Calculated properties

When Lu4Ti3O12 (#148) is calculated with SevenNet-l3i5 (machine-learned potential), the volume is 11.3 Å³ per atom.
When Mg2TlInH6 (P4/mmm) (+1.2% biaxial strain in the (100) plane) is calculated with DFT (PBE), the volume is 13.2 Å³ per atom.
When In2Ga4ScAlO12 (P1) is calculated with MACE-MPA-0 (machine-learned potential) (remark: doubtful: it relaxed to a cell whose proportions differ from the given one's by over 8%), the volume is 11.9 Å³ per atom.
When AlCu (#59) (biaxial ε∥ = +1.2%, (010) plane) is calculated with DFT (r2SCAN), the volume is 13.3 Å³ per atom. In the lab, unstrained AlCu (C2/m) shows a volume of 14.03 Å³/atom (diffraction).